DFT results

Hg2Sb2O7 (space group Fd-3m) / r2SCAN meta-GGA / shear modulus: 81 GPa / E-modulus: 211 GPa
AlSbO4 (space group P2/c, #13) / r2SCAN meta-GGA / E_form: -2.30 eV/atom
Zr11N12 (space group R-3m, #166) / r2SCAN meta-GGA / bulk modulus: 231 GPa
SrPbW2O8 (space group I-4, #82) / r2SCAN+rVV10 / bulk modulus: 79 GPa
Li2SO4 (space group Fd-3m, #227) / r2SCAN meta-GGA / E_form: -1.95 eV/atom [measured: Li2SO4 (monoclinic, P21/c): formation enthalpy -1437.2 kJ/mol (298 K)]
Na2B5C2N3 (space group C2/c, #15) / r2SCAN meta-GGA / shear modulus: 77 GPa / E-modulus: 187 GPa
La4Si4O13 (space group P21) / r2SCAN meta-GGA / calculated energy band gap: 4.60 eV
CsNb16C8P4Se8 (space group P-6m2, #187) / r2SCAN meta-GGA / E_form: -0.95 eV/atom
Ba2CuHfPO3 (space group P4/nmm, #129) / r2SCAN+rVV10 / E_form: -2.54 eV/atom
ThTiO4 (space group I41/a) / r2SCAN meta-GGA / shear modulus: 45 GPa / E-modulus: 124 GPa
W2N3 (space group P63/mmc, #194) / r2SCAN meta-GGA / E_form: -0.19 eV/atom
ScAg2In (space group Fm-3m, #225) / r2SCAN meta-GGA / volume per atom: 19.1 A^3/atom [measured: volume 18.97 Å³/atom (diffraction)]
Gd2Os (space group I4/mmm) / r2SCAN+rVV10 / density: 10.92 g/cm^3 / energy relative to competing phases: 45 meV atom⁻¹ / atomization energy per atom: 5.86 eV/atom / N(E_F): 0.43 per eV per atom
BaHf4N6 (space group P2/m, #10) / r2SCAN meta-GGA / total magnetic moment per atom: 0.00 μ_B/atom
Lu3C (space group P-3m1, #164) / DFT-LDA / bulk modulus: 68 GPa
Y3Ni8Ge8 (space group C2/m, #12) / r2SCAN meta-GGA / total magnetic moment per atom: 0.00 μ_B/atom